fluorinated monoclinic HfO$_{2}$($\bar{1}$11) surface with 18.3 F atoms per nm², one impact of a neutral 50 eV Ar atom, incident along the normal, aimed at a point 0.1 Å from the middle of the widest gap between the top atoms, on a line that passes 1.73 Å from F 1.0 Å above the top and 1.85 Å from F 0.3 Å above the top, slab at 0 K; PBEsol on r2SCAN geometries (remark: not checked against measurements; a longer run might end differently; one trajectory, not a mean; too near zero to tell its sign); E(relaxed slab) + E(departed species at rest) − E(initial slab) − E(free projectile): 0.05 eV
diamond cubic Si [Fd-3m], interstitial Mn, charge +2, spin 5/2, about Td symmetry, nucleus: Si with 4 Si at 2.35 to 2.36 Å, 5.96 Å from the atom with the most spin, mean of 12 alike; DD-PBE0 on HSE06 geometries; ∫(ρ↑ − ρ↓) dV over the atom's Voronoi cell: 0.007 electrons
unsupported (110) nanosheet of 12 cation layers taken from cubic rock-salt AlN (Fm-3m), clean slab; r2SCAN+rVV10 (remark: not checked against measurements; the k-mesh can miss a band edge); electron affinity E$_{vac}$ − E$_{C}$ (bulk E$_{C}$, avg. of both faces): 0.01 eV
amorphous 10:1:1 indium-gallium-zinc oxide, In atom (bonded to 6 O; 3.81 Å from the defect) at interstitial H (charge -1; as a hydroxyl; nearest metals In at 2.6 Å, Ga at 2.7 Å, In at 2.7 Å, In at 2.7 Å and In at 2.8 Å); r²SCAN (remark: not checked against measurements; a learned potential made the glass; it may ionize in a larger cell; metals trap two of the electrons, and in HSE06 such forms are almost never as stable as charge +1; without the cell's charged background, about 0.2 eV higher per unit of positive charge; with the core hole its sign may differ); initial-state In 1s core-level shift (CLS) from the mean In binding energy in the defect-free film: 0.03 eV; initial-state In 1s core-level binding energy shift relative to the same atom in the defect-free structure: 0.04 eV
hexagonal YRh$_{3}$Si$_{2}$ [P6/mmm], crystal structure from r2SCAN; LAK; a-axis ρ₀λ figure of merit in the constant-mean-free-path approximation: 39.2 ×10⁻¹⁶ Ω m²; (ρ₀λ)_c, constant mean free path: 7.83 ×10⁻¹⁶ Ω m²; ρλ product (constant mean free path, from the direction-averaged conductivity): 16.8 ×10⁻¹⁶ Ω m²
SiMe3Cl adsorbed on bare Si0.5Ge0.5(100), with buckled dimers (p(2×2)), coverage 0.82 × 10¹⁴ cm⁻², molecular state; RPBE-D3//r2SCAN+rVV10 (remark: the same calculation in r2SCAN+rVV10 missed its lab check; one random arrangement of the alloy; at best metastable, as a reacted form is lower in r2SCAN+rVV10); binding energy to the surface (negative if bound): -0.46 eV
InGaZnO4 [P2/m], Zn on In's site, Ga and Zn ordered in rows, charge +1, spin 1, on the In site with 6 O at a mean 2.19 Å, about Cs symmetry, nucleus: In with 6 O at 2.15 to 2.24 Å, 2.24 Å from the atom with the most spin, mean of 2 alike; DD-PBE0 on HSE06 geometries; NQCC of ¹¹⁵In: 151 MHz; ∫(ρ↑ − ρ↓) dV over the atom's Voronoi cell: -0.003 electrons
α-cristobalite SiO$_{2}$(101) terminated by 4.9 non-geminal single silanol groups per nm², reaction O-SiH2(NHtBu)* + NH3 → O-SiH2(NH2)* + tBuNH2 (co-reactant's ligand exchange; following O-H* + SiH2(NHtBu)2 → O-SiH2(NHtBu)* + tBuNH2; the grafted Si is bonded to one O of the surface), A = 1.63 nm² per surface cell; transition-state theory on HSE06-D3(BJ)//r2SCAN+rVV10 (remark: r2SCAN+rVV10 missed its lab check on barriers; a higher saddle may lie on the way; a lower path may exist; the products lie above the transition state); log10 k (s⁻¹) for barrier crossing from the adsorbed state, 300 °C: 3.5; log10 k (s⁻¹) for barrier crossing from the adsorbed state, 400 °C: 4.7
Si$_{28}$B$_{6}$P$_{4}$O$_{75}$ glass (a borophosphosilicate with Si, B and P in the atomic proportions 14:3:2), reaction P=O + H2O → P(OH)-OH of one molecule with one P=O bond, at one 1.45 Å bond picked as typical, with the attacked P bonded to O at 1.45, O at 1.57, O at 1.57 and O at 1.58 Å, and the double bond's O to P at 1.45 Å, the 1st of 2 such; PBE0-D3(BJ) on r2SCAN+rVV10 geometries (remark: the same calculation in r2SCAN+rVV10 missed its lab check on reaction energies; the glass is a bond-switching model); energy of the product minus that of the free molecule plus the empty glass: 0.04 eV
clean Cu(111) surface, recoil ejection of Cu from the surface, outermost Cu atom (9 Cu–Cu bonds to the surface) given a recoil energy of 5.187 eV along the outward normal, 0.66 nm² cell, 0 K, single trajectory; r2SCAN molecular dynamics (remark: may be off, as the trajectory didn't conserve energy well); attractive force drawing Cu back to the surface after 14.41 fs: 0.75 eV/Å; attractive force drawing Cu back to the surface after 26.34 fs: 1.38 eV/Å; attractive force drawing Cu back to the surface after 41.77 fs: 1.60 eV/Å; attractive force drawing Cu back to the surface after 59.2 fs: 1.71 eV/Å; attractive force drawing Cu back to the surface after 76.1 fs: 1.56 eV/Å; attractive force drawing Cu back to the surface after 100.71 fs: 1.08 eV/Å
the reaction CH2NH* → CH2N* + H* on Si-terminated TiSi(210) (axes b < c < a); r2SCAN+rVV10//rev-vdW-DF2 (remark: the same calculation in rev-vdW-DF2 missed its lab check); activation energy from the adsorbed reactant: 0.89 eV; transition-state energy relative to the gas-phase reactant: -0.87 eV
rearranged form of amorphous Si3N4 with NH2 and NH, one impact of a neutral 50 eV Ar atom, incident along the normal, on a line that passes 1.12 Å from N 4.2 Å below the top and 0.41 Å from Si 5.2 Å below the top, slab at 0 K, at the moment of the greatest force on the projectile; PBEsol on r2SCAN geometries (remark: not checked against measurements; one trajectory, not a mean; a learned potential made the glass); potential energy with respect to the substrate at rest and the projectile at infinite separation: 19.16 eV
RuAl(110) (clean surface), C atom (bonded to H and 2 C, and to Ru of the surface) of intact adsorbed NiCp2, adsorbate coverage of 1.00 per nm²; r2SCAN ΔSCF on r2SCAN+rVV10 geometries (remark: not checked against measurements; partly dissociated, with a bond stretched by over 18%); C 1s chemical shift from carbon bonded to 4 H in the free CH$_{4}$ molecule, vacuum-referenced by adding the adsorbate-free surface's work function: -2.18 eV; carbon 1s chemical shift (initial-state part, relative to carbon bonded to 4 H in CH$_{4}$ vapour, after adding the work function of the surface without adsorbates): 2.13 eV; core-hole screening part of ΔE$_{B}$(C 1s) relative to C coordinated by 4 H in CH$_{4}$(g), with the adsorbate-free work function Φ added: -4.31 eV
cubic Mo [Im$\bar{3}$m], diffusion of molybdenum-site tantalum via molybdenum vacancies, path: the lowest for long-range travel; r²SCAN; migration energy barrier: 1.46 eV
gaseous SiFClBr2⁻, doublet, anion of: dibromochlorofluorosilane; ωB97X-D3(BJ); Hirshfeld partial charge on silicon: 0.18 e; Hirshfeld partial charge on fluorine: -0.24 e; Hirshfeld partial charge on chlorine: -0.23 e; net charge on each Br atom from Hirshfeld population analysis: -0.35 e; Hirshfeld spin population on the Si atom: 0.48; Hirshfeld spin population on the F atom: 0.02
TiCl4 adsorbed on fluorinated bixbyite In2O3(111), with 3.4 bridging F per nm², coverage 0.56 per nm², intact; r2SCAN+rVV10 (remark: a bond of the surface opens); shortest Cl_ads–In_surf bond distance: 2.53 angstrom; shortest Ti_ads–O_surf bond distance: 1.93 angstrom; shortest Ti_ads–F_surf bond distance: 1.87 angstrom; maximum change in Ti–Cl bond length upon adsorption: 0.348 angstrom
gaseous SbCl2(OMe)⁺, doublet, cation of: dichloro(methoxo)antimony; ωB97X-D3(BJ); Sb–Cl distance (center to ligand): 2.276 angstrom; d(Sb–O): 2.211 angstrom; angle Cl-Sb-Cl: 98 °; angle Cl-Sb-O: 90 °
electron-induced heterolytic dissociation W(C$_{6}$H$_{6}$)(CO)$_{3}$ → W(C$_{6}$H$_{6}$)(CO)$_{2}$⁻ + CO⁺ in the gas phase; r2SCAN-D4//ωB97X-D3(BJ) (remark: not checked against measurements); reaction threshold energy from thermochemistry at 0 K: 15.15 eV
the gas-phase dissociative electron attachment e⁻ + NbBr2 → NbBr + Br⁻; CCSD(T)//ωB97X-D3(BJ) (remark: not checked against measurements); reaction threshold energy from thermochemistry at 0 K: 1.18 eV
CH$_{3}$C(CH$_{2}$)CH$_{3}$ on the Mo/Si-terminated (110) surface of tetragonal MoSi$_{2}$; rev-vdW-DF2; smallest bond length between C of the adsorbate and Si of the surface: 1.97 angstrom; smallest bond length between C of the adsorbate and Mo of the surface: 2.57 angstrom; smallest bond length between H of the adsorbate and Mo of the surface: 2.04 angstrom; C–H bond length in the adsorbate: 1.15 angstrom; longest C–C bond in the adsorbed species: 1.53 angstrom
NiAl [Pm-3m], (501) surface, unreconstructed, vicinal to Al-ended (100), lowest-energy edge termination in PBEsol at midway chemical potentials, whose least coordinated atom is Al with 8 neighbours, with 0.5 fewer Al atoms per period than the crystal and its terraces would have; r2SCAN+rVV10 on rescaled PBEsol geometries (remark: not checked against measurements); electron work function: 4.2 eV; vs observed: NiAl (CsCl structure (B2), Pm-3m): work function 4.81 eV ((110) face, photoemission low-energy cutoff)
Ge(100)-(2×1) with the dangling bond of every dimer atom saturated by one Cl, surface Ge atom (bonded to 4 Ge; 3.3 Å below the surface's top heavy atom; one of 8 alike); r2SCAN+rVV10; shortest Ge–Ge bond: 2.45 angstrom; maximum Ge–Ge bond length: 2.47 angstrom
dissociation of adsorbed CH$_{3}$CHNHCH$_{3}$ into adsorbed CH$_{3}$CNHCH$_{3}$ and H on Ru(10$\bar{1}$5); harmonic transition-state theory on RPBE//rev-vdW-DF2; base-10 logarithm of the forward reaction rate constant in s⁻¹ at 200 °C: 8.3; base-10 logarithm of the forward reaction rate constant in s⁻¹ at 300 °C: 9.2; base-10 logarithm of the forward reaction rate constant in s⁻¹ at 400 °C: 9.8; log10 of the reverse rate constant in s⁻¹ at 300 °C, per site at unit coverages: 6.8
rutile-phase TiO$_{2}$ with 4 substitutional Zr on the Ti sublattice per 8-formula-unit supercell, SG P1, 1 SQS cell, unstressed; GGA-PBEsol (remark: not checked against measurements); frequency of the lowest optical mode at Γ in the 24-atom cell without LO-TO splitting: 52 cm^-1; maximum optical phonon frequency at Γ (24-atom cell, LO–TO splitting neglected): 795 cm^-1
amorphous In-Ga-Zn oxide (In:Ga:Zn = 5:1:3), In atom (bonded to 5 O and 1 H; to 6 O without the defect; 2.22 Å from the defect) at an O vacancy holding one H (charge +1; as H on metal; the missing O was bonded to 3 In and 1 Ga; nearest metals Ga at 1.8 Å, In at 2.2 Å, In at 2.3 Å, In at 2.3 Å and In at 3.4 Å); r²SCAN (remark: such values missed their lab check, which had only other elements; a learned potential made the glass); quadrupole coupling constant C_Q of ¹¹⁵In: 260 MHz; EFG tensor asymmetry: 0.75
hydrolytic cleavage of the silicon–nitrogen bond of the SiCN model compound Si(CH$_{3}$)(OH)$_{2}$-NHSiH$_{3}$ by H2O in an aqueous medium, model with 3 extra explicit waters, reacting associatively in pure water; ωB97M-V/SMD//B3LYP-D4 (remark: this method missed its lab check; ωB97M-V's Si-N barriers are far below those from measured etch rates); maximum Gibbs energy rise from the reactants or any minimum to a later transition state at 25 °C: 99.3 kJ/mol; log10 of the pseudo-first-order Eyring rate constant per bond in s⁻¹ at 25 °C in pure water: -4.6
indium gallium oxide (amorphous, 3 In per 1 Ga), O atom (neighbours In at 2.18 Å (which has 5 O), In at 2.20 Å (6 O), In at 2.22 Å (5 O), In at 2.40 Å (6 O); 2.4 Å from the defect) at an O vacancy holding one H (charge +1; as H on metal; the missing O was bonded to 4 In; nearest metals In at 2.0 Å, In at 2.4 Å, In at 2.5 Å, In at 2.6 Å and In at 3.2 Å); LAK on r2SCAN geometries (remark: such values missed their lab check; a learned potential made the glass); ¹⁷O quadrupolar coupling constant C_Q: -1.50 MHz; EFG tensor asymmetry: 0.51
the reactant complex of the gas-phase abstraction Ru(cymene)(tmm) + OH → Ru(cyclo[C(CH(CH2)(CH3))CHCHC(CH3)CHCH])(tmm) + H2O, doublet; cymene: p-cymene, tmm: trimethylenemethane; ωB97X-D3(BJ); molar entropy at 298 K and 1 bar referenced to the isolated reactants: -119.3 J/(mol K); length of the additional Ru-O bond between the two reactants: 1.92 angstrom; MBO(Ru–O) for the additional bond between reactants 1 and 2: 0.89; Hirshfeld fragment charge (first reactant): 0.27 e; spin density summed over the first reactant's atoms: 0.90
polar orthorhombic (Pca21) Hf0.5Zr0.5O2 with Gd on 12.5% of the cation sites, Ge on 6.25% of the cation sites and compensating vacancies on 3.12% of the O sites, stress-free, one quasi-random Hf13Zr13Gd4Ge2O62 cell; HSE (remark: not checked against measurements); cell length a: 5.258 angstrom; cell parameter b: 5.110 angstrom; lattice parameter c: 5.129 angstrom
TiN(100) (clean surface), C atom (bonded to 2 F and C, and to Ti of the surface; one of 2 alike) of intact adsorbed hexafluorobutadiene, adsorbate coverage of 0.86 per nm²; PBEsol ΔSCF on r2SCAN+rVV10 geometries (remark: not checked against measurements; partly dissociated, with a bond stretched by over 18%; at best metastable, as a reacted form is lower); C 1s core-electron binding energy shift (ΔCEBE) from C attached to 2 F and another C in an isolated C$_{4}$F$_{6}$ molecule, with the adsorbate-free slab's work function added: -5.76 eV
monoclinic Al$_{7}$BN$_{8}$ [Cm], ruthenium atom occupying a boron lattice site (Ru$_\text{B}$), chemically ordered alloy; r2SCAN with HSE06 band edges (remark: less sure for a partly filled d or f shell; a charge may not be stable; an unsure finite-size correction; the host's gap may be too narrow); (+3/+2) defect level above the top of the valence band: 0.20 eV; (+3/+2) defect level below the bottom of the conduction band: 4.88 eV
perovskite BaTiO$_{3}$ supercell of 8 formula units with 1 Ba replaced by Ti and another 1 Ba removed, min-energy config. found, stress = 0, SG Pm, axes a$_{pc}$ ≤ b$_{pc}$ ≤ c$_{pc}$; GGA-PBEsol (remark: not checked against measurements; includes local shifts around the defects); mean polar displacement Δ_Ti along a: 0.000 angstrom; mean Ti polar displacement along the b axis: 0.065 angstrom; mean polar off-centring of titanium along the c axis: 0.445 angstrom